Simulation summary

Within evGW0@PBEsol, O1-NiO2 in P-3m1 is found to have a calculated max. energy gap near EF of 2.014 eV and a calculated occupied-unoccupied gap of 2.014 eV.
tetragonal Mg₂ZnO₃ in P4₂/mmc, tetragonal was studied in DD-r2SCANH, where its calculated max. energy gap near EF equals 5.666 eV and its calculated occupied-unoccupied gap equals 5.666 eV.
Boron on the aluminum site (site 2 of 4) in monoclinic InGaAl₄As₆ in Pm, monoclinic (1 in every 16 substituted) was studied in r2SCAN+D3(BJ), where its calculated max. energy gap near EF equals 1.509 eV and its calculated occupied-unoccupied gap equals 1.509 eV.
Within DSH, neutral hydrogen at an interstitial site in rhombohedral YTl₂GaI₆ in R3, rhombohedral (calculated in a cell of 30 atoms) (remark: doubtful) is found to have a calculated max. energy gap near EF of 1.856 eV.
Ga2SSe2 in I41md was studied in hybrid DFT (HSE06), where its calculated max. energy gap near EF equals 2.837 eV and its calculated occupied-unoccupied gap equals 2.837 eV.
Within hybrid DFT (HSE06), chlorine on the tellurium site (next to 3 W) in triclinic W₃MoSe₅Te₃ in P1, triclinic (1 in every 12 substituted) is found to have a calculated max. energy gap near EF of 1.202 eV and a calculated occupied-unoccupied gap of 0.000 eV.
Within DFT (r2SCAN), Cu substituting for Mg in MgAl2O4 spinel in Fd-3m (1 in 8) (remark: doubtful: the run may have ended in a false, metastable or unconverged electronic or spin state) is found to have a calculated max. energy gap near EF of 4.477 eV and a calculated occupied-unoccupied gap of 0.000 eV.
Within DFT (r2SCAN), half-Heusler ScNiSb in F-43m is found to have a calculated max. energy gap near EF of 0.336 eV and a calculated occupied-unoccupied gap of 0.336 eV. In experiments on it, the band gap is 0.38 eV (Arrhenius fit of resistivity).
Within DFT-PBEsol, rhombohedral Mg₄Cd₈Zn₄PTe₁₅ in R3m, rhombohedral is found to have a calculated max. energy gap near EF of 0.971 eV and a calculated occupied-unoccupied gap of 0.000 eV.
rhombohedral Al₃BP₂As₂ in R3m, rhombohedral was studied in TPSS, where its calculated max. energy gap near EF equals 0.778 eV and its calculated occupied-unoccupied gap equals 0.778 eV.
Ba substituting for La in orthorhombic LaGaO3 in Pnma (1 in 8) was studied in hybrid DFT (HSE06) (remark: doubtful: the k-mesh, or the interpolation on it, may be too coarse), where its calculated max. energy gap near EF equals 4.830 eV. When undoped LaGaO3 (Pnma) is measured, the band gap is 4.4 eV.
K2MnF6 in Fm-3m was studied in DFT-PBEsol, where its calculated max. energy gap near EF equals 2.523 eV and its calculated occupied-unoccupied gap equals 2.523 eV.